With r²SCAN+D4, we obtain for bixbyite In2O3 (Ia-3) a bulk modulus of 172 GPa. As measured, In2O3 (Ia-3) has a bulk modulus of 184 GPa (powder, synchrotron XRD in diamond anvil cell at room temperature).
Calculations on chalcopyrite ZnSnSb2 with DFT (PBE) yield a lattice parameter a of 6.385 Å and a lattice parameter c of 12.830 Å. As measured, it has a = 6.273, c = 12.546 Å (chalcopyrite, 298 K).
With vdW-DF-cx, we obtain for chalcopyrite TlCuSe2 a lattice parameter a of 5.876 Å and a lattice parameter c of 11.838 Å. In experiments on it, a = 5.844, c = 11.65 Å (chalcopyrite, 298 K, low-temperature form).
With PBE0, we obtain for HoRh (Pm-3m) (remark: 4f moments left out) a spin moment of rhodium of 0.00 μB.
Calculations on RbCuZrSe3 (Cmcm) with BLYP yield a calculated direct gap Eg^dir of 0.38 eV. As measured, it has a band gap of 0.95 eV (diffuse reflectance).
Calculations on Os (P63/mmc) with r²SCAN+rVV10 yield a mean atomic volume of 14 Å^3/atom. As measured, Os (P63/mmc) has a volume of 13.98 Å³/atom (diffraction).
Calculations on EuF3 (Pnma) with vdW-DF-cx yield a mean atomic volume of 13 Å^3/atom. In experiments on EuF3 (Pnma), the volume is 12.74 Å³/atom (diffraction).
With G₀W₀@HSE06, we obtain for RbSn2Br5 (I4/mcm) (on the r2SCAN+rVV10 structure) a calculated band gap Eg of 4.1 eV. When RbSn2Br5 (I4/mcm) is measured, the optical gap is 3.2 eV (powder, optical spectroscopy).
With optB88-vdW, we obtain for Tl3PS4 (Pnma) a mean atomic volume of 27 Å^3/atom. In the lab, it shows a volume of 26.53 Å³/atom (diffraction).
Calculations on Li2Mo2O5(SeO3)2 (Pmn21) with r2SCAN meta-GGA yield a lattice parameter a of 8.291 Å, a b-axis length of 16.699 Å and a lattice parameter c of 19.269 Å.
With revPBE, we obtain for Mn3O4 (I41/amd) (remark: without LO-TO splitting) a highest phonon wavenumber at q = 0 (without LO–TO splitting) of 575 1/cm. In experiments on it, the highest zone-centre phonon is 660 cm⁻¹ (tetragonal spinel, single crystal, 300 K, Raman scattering).
Calculations on CsCl-type CsI with RPBE (remark: without LO-TO splitting) yield a highest phonon wavenumber at q = 0 (without LO–TO splitting) of 31 1/cm. When it is measured, the highest zone-centre phonon is 63.7 cm⁻¹ (give or take 1.7).
Calculations on NbI5 (P-1) (on the r2SCAN+rVV10 structure) with G0W0 and the Wannier-Mott model, for the lowest exciton, which may be dark or indirect (remark: estimated for the indirect exciton, with the direct one at 1.51 eV, and with the binding by the Wannier–Mott model) yield a calculated optical gap of 1.40 eV. Measurements on NbI5 (phase not stated) find a band gap of 1.0 eV.
With r²SCAN with independent particles and HSE06's gap, we obtain for MgO (on the r2SCAN structure) an ion-clamped dielectric constant of 2.84. In experiments on MgO (Fm-3m), the electronic permittivity is 2.95 (NaCl type, infrared reflectivity oscillator fit).
With r²SCANh, we obtain for ZrCl4 (P2/c) a calculated direct gap Eg^dir of 4.88 eV.
With r2SCAN meta-GGA, we obtain for sulvanite Cu3VS4 (P-43m) a lattice parameter a of 5.377 Å. When Cu3VS4 (P-43m) is measured, a = 5.398 Å (cubic).
Calculations on BaMnF4 (Cmc21) with HSEsol yield a polycrystalline shear modulus G of 24.8 GPa, a polycrystalline Young's modulus E of 65.4 GPa, a ν_iso of 0.320, a single-crystal elastic constant C11 of 148 GPa, a single-crystal elastic constant C12 of 40.5 GPa and a single-crystal elastic constant C13 of 62.3 GPa.
Calculations on olivine-type Cd2GeO4 (Pnma) (on the r2SCAN structure) with G₀W₀@HSE06 yield a calculated band gap Eg of 3.8 eV. Measurements on it find a band gap of 3.15 eV (indirect).
Calculations on Mo (Im-3m) with revPBE+D3 yield a polycrystalline shear modulus G of 137 GPa, a polycrystalline Young's modulus E of 355 GPa, a ν_iso of 0.293, a single-crystal elastic constant C11 of 511 GPa, a single-crystal elastic constant C12 of 174 GPa and a single-crystal elastic constant C13 of 174 GPa. In experiments on it, the shear modulus is 120 GPa (polycrystal, arc-cast), the Young's modulus is 330 GPa (bcc, 293 K), the Poisson's ratio is 0.32 (bcc, 298 K), the C11 is 464.7 GPa (bcc, single crystal, listed beside 0 K calculations) and the C12 is 176 GPa (bcc, single crystal, 298 K).
With PBE+D3, we obtain for pyrite-type RhSe2 (Pa-3) a lattice parameter a of 6.013 Å. In experiments on it, a = 6.002 Å (pyrite, 66.7 at.% Se, X-ray powder diffraction).
Calculations on foordite SnNb2O6 with r2SCAN meta-GGA yield a formation enthalpy of -2.6 eV atom⁻¹.
With PBE+D3, we obtain for BaNd2CuO5 (P4/mbm) an εs of 23. In the lab, BaNd2CuO5 (P4/mbm) shows a static permittivity of 17.6 (ceramic, microwave frequency).
Calculations on TmNi2B2C (I4/mmm) with r²SCAN+rVV10 (remark: 4f moments left out) yield a net magnetic moment μ of 0.0 Bohr magnetons per atom.
Calculations on KEuSiS4 (P21) with r2SCAN meta-GGA yield a spin moment of europium of 6.35 μB.